* Heusler Co2FeGe [Fm-3m, #225]: PBE mean Fermi velocity 2.881 10⁵ m/s, largest spin moment on one atom 2.859 μB, Drude plasma energy (mean over directions) 5.738 eV, resistivity times mean free path, ρλ (mean over directions) 9.931 10⁻¹⁶ Ω m²
* HfZr3S2Se6 [Pm, #6], +3% uniaxial strain along [010]: PBE+D3(BJ) longest distance from Hf to its first shell of neighbours 2.705 Å, mean transverse strain -0.550 %
* LiNbO3-type TiFeO3, -1% biaxial strain in the (0001) plane: PBE net magnetic moment 0.00 μB/atom
* Li2SeO [P63mc, #186]: TPSS density of states within about 0.2 eV of the Fermi level 0.196 states/eV per atom
* Mg2Zn2S3Se [P3m1, #156], +2.4% biaxial strain in the (10-10) plane, other dimensions held: revPBE+SOC calculated smallest direct gap 1.836 eV
* PtSSe, 2D sheet: LDA ionization energy 6.06 eV
* NaLaHf2O6 [P4/mmm, #123]: TPSS (remark: doubtful: it includes the strain energy of another functional's geometry) formation energy -3.31 eV/atom
* ordered GaTe0.5Se0.5 [R3m, #160]: PBE+D3(BJ) mean distance to the nearest neighbour 2.518 Å, lattice constant a 3.941 Å, mean distance from the Ga site to its 4 nearest neighbours 2.552 Å
* ordered In0.5Ga0.5N [P3m1, #156], +0.75% uniaxial strain along [1-100]: PET-MAD-S 1.6 (machine-learned potential) volume 13.5 Å³/atom
* Sc2CuGa8 [P4/mmm, #123]: r2SCAN formation energy -0.39 eV/atom
* ordered Sc0.8Al0.2N [R-3m, #166]: PET-OMAD-S (machine-learned potential) (remark: without LO-TO splitting) highest zone-center phonon frequency 680 cm-1
* ferroelectric LiNbO3: PBEsol volume 10.5 Å³/atom; vs expt.: volume 10.61 Å³/atom (293 K, diffraction)
* MgO [P42/mnm, #136], on the lattice of ZnO: LDA static dielectric constant 5.4; vs expt.: unstrained MgO (Fm-3m): static permittivity 9.8 (at 10 GHz)
* AuCo4In3 [P-6m2, #187], at 5 GPa: r2SCAN net magnetic moment 0.94 μB/atom
* ordered Sn0.25Si0.25Ge0.5 [P3m1, #156], +0.75% biaxial strain in the (0001) plane: GFN1-xTB (tight binding) volume 25.7 Å³/atom
* ordered InSe0.5S0.5, 2D sheet: PBEsol mean in-plane Young's modulus of the sheet 53.97 N/m